Computed values

crystal; symmetry; system; functional; remark; result; experiment
LaRhGe; P-6m2, no. 187; -; vdW-DF-cx; -; "N(E) within ~0.2 eV of EF 0.968 states/eV per atom; Fermi velocity averaged over the Fermi surface 3.414 10⁵ m/s"; -
CsRbNa2BrCl3; Cm; -; r2SCAN meta-GGA; -; calculated Eg 4.82 eV; -
Hf3ZrCN2; I4mm, no. 107; -; r2SCAN meta-GGA; -; heat of formation -1.43 eV per atom; -
Ba2HfS4; I4/mmm, no. 139; -; r2SCAN meta-GGA; -; volume per atom 27.5 A^3/atom; -
wurtz-stannite Ag2CdSiS4; -; -; AM05; -; calculated Eg 1.08 eV; band gap 2.56 eV (powder, diffuse reflectance)
rutile tin(IV) oxide; P42/mnm, no. 136; ε_biax = +1.5% in the (100) plane, all other strains zero; r2SCAN meta-GGA; -; calculated lowest direct bandgap 1.371 eV; unstrained SnO2 (rutile, P42/mnm): band gap 3.7 eV (0 K)
NaTlS2; R-3m, no. 166; -; GGA-PBEsol; -; volume per atom 21.9 A^3/atom; -
TiV2MoO6; R3, no. 146; +2.4% (11-20) biaxial strain; GGA-PBEsol; without LO-TO splitting; highest phonon wavenumber at q = 0 (without LO–TO splitting) 615 1/cm; -
InGa5P3Sb3; P3m1, no. 156; -; GGA-PBEsol; without LO-TO splitting; highest phonon wavenumber at q = 0 (without LO–TO splitting) 348 1/cm; -
HfSn2S4Se2; Cm; +2.4% biaxial strain in the (001) plane, other dimensions held; rVV10; -; "strain energy 11.11 meV atom⁻¹; mean in-plane stress (negative in compression) 2.821 GPa"; -
TiNi4Cu; F-43m, no. 216; at the lattice parameters of ScNi4Cu; r2SCAN meta-GGA; -; "⟨dNN⟩ 2.478 Å; mean bond length between the Ti site and its 16 nearest neighbours 2.786 Å"; -
Ta3As; Pm-3n; -; r2SCAN meta-GGA; -; N(E) within ~0.2 eV of EF 0.410 states/eV per atom; -
Mg2HgZn2Te5; R3m, no. 160; applied [0001]–[11-20] shear of +2.25%; GGA-PBEsol; without LO-TO splitting; highest phonon wavenumber at q = 0 (without LO–TO splitting) 280 1/cm; -
RbKCaSnO4; P2/m, no. 10; -1.5% (001) biaxial strain; GGA-PBEsol; -; calculated lowest direct bandgap 2.235 eV; -
AlB2-type calcium disilicide; -; at p = 5 GPa; mBEEF; -; calculated Eg 0.00 eV; CaSi2 (Cc type, tetragonal) at ambient pressure: band gap 0 eV (a metal, no gap)
Mg2ZrPt4Ge; P4/mmm, no. 123; -; r2SCAN meta-GGA; -; heat of formation -0.78 eV per atom; -
In3Al2GaN6; C2/m; -; GGA-PBEsol; -; volume per atom 10.6 A^3/atom; -
MgCuCd2Se4; I-42m, no. 121; -; PBEsol+DMFT; -; "largest long-lived d-shell local moment in the paramagnetic state 0.054 μB; instantaneous d-shell moment (maximum over sites) 0.421 μB; quasi-particle mass in units of the bare band mass 1.019"; -
KC2N2Br; C2/m; -; DFT-LDA; -; calculated Eg 5.17 eV; -
CsScSe2; R-3m; -; SevenNet-l3i5 (machine-learned potential); -; "second-order elastic constant C44 18.92 GPa; Voigt-Reuss-Hill Poisson ratio ν_VRH 0.276; longitudinal sound speed in the polycrystalline material 3.662 km s⁻¹; vt (polycrystal) 2.037 km s⁻¹; θD from elastic constants 218.0 K"; -
MoGa2Al; I4/mmm; -; GGA-PBEsol; -; "in-plane ρλ product 12.10 10⁻¹⁶ Ω m²; c-axis resistivity–mean free path product 7.821 10⁻¹⁶ Ω m²"; -
MgCu2SiS2TeSe; P1, no. 1; -; EV93; -; calculated Eg 1.46 eV; -
PbPO2Br; I4mm; -; r2SCAN meta-GGA; -; harmonic mean of the directional hole effective masses 0.826 m0; -
Ti2CuAl3; Cmmm, no. 65; -; r2SCAN+SOC; -; N(E) within ~0.2 eV of EF 0.492 states/eV per atom; -